DFT results

hafnium titanium bismuth arsenide Hf3TiBi2As2 (space group P3m1); HSEsol; average volume per atom 21.0 Å^3/atom
Co4Mn2SiGe (space group P4/mmm); PET-OMat-S (machine-learned potential); ΔE_f -0.36 eV/atom
gold tantalum fluoride AuTaF6 (space group R-3); PBE0; calculated energy band gap 4.38 eV
cobalt nickel germanide CoNi3Ge2 (space group P4mm), +2.4% biaxial strain in the (001) plane; r2SCAN-L; average volume per atom 12.5 Å^3/atom
HgCd3S3Te (space group P3m1); PET-MAD-S 1.6+D3(BJ) (machine-learned potential); C44 11.75 GPa; Poisson's ratio from the Hill-averaged bulk and shear moduli 0.380; longitudinal acoustic velocity (polycrystalline average) 3.541 km/s; aggregate shear-wave velocity V_S 1.560 km/s; elastic Debye temperature θ_D 174.1 K
indium telluride In7Te10 (space group R32), at 3 GPa; r2SCAN; calculated energy band gap 1.27 eV
Cu2PbGeO4 (space group I222); r2SCAN; average volume per atom 13.1 Å^3/atom
lanthanum nickel arsenide LaNiAs (space group P63/mmc), on the lattice of LaNiSb; r2SCAN; magnetic moment per atom 0.00 Bohr magnetons per atom
tin germanide SnGe (space group Pmma); BLYP; incompressibility 35 GPa
InSb-I, -0.8% biaxial strain in the (110) plane; HSE06; average volume per atom 34.6 Å^3/atom; vs measured: unstrained InSb (F-43m): volume 34.12 Å³/atom (diffraction)
copper gallium selenide CuGaSe2 (space group P42/m); PBEsol; harmonic average of the effective mass of holes over crystal directions 0.816 m₀; median ħω of optical transitions 5.034 eV; vs measured: CuGaSe2 (I-42d): hole mass 1.2 m_e
scandium indium gallium nitride Sc2In2GaN5 (space group R3m), at 5 GPa; PBEsol; lattice constant a 3.178 Å; lattice parameter c 38.18 Å; density ρ 6.852 g cm⁻³; mean nearest-neighbour distance 2.212 Å; minimum first-shell distance around Sc 2.208 Å; d_max from Sc to its first coordination shell 2.215 Å
Mo2RhPt intermetallic (space group Cmmm), +4.5% shear strain between [100] and [010]; SCAN+rVV10; mean density of states in a window of roughly ±0.2 eV centred on E_F 0.603 states/eV per atom; Fermi-surface average of v_F 5.280 10⁵ m/s; strain-induced change in total energy 19.18 meV per atom; shear stress 9.370 GPa
lanthanum zirconium silver nitride LaZrAgN (space group Cmcm); r2SCAN; d_max from Zr to its first coordination shell 2.282 Å
iridium gold sulfide IrAuS4 (space group P2/m), +0.75% biaxial strain in the (001) plane; PBEsol; harmonic average of the effective mass of holes over crystal directions 0.538 m₀; strain-induced change in total energy 1.284 meV per atom; mean in-plane normal stress in the tension-positive convention 1.486 GPa
ThRhAs (space group P4/nmm); r2SCAN; density ρ 10.04 g cm⁻³; mean nearest-neighbour distance 2.692 Å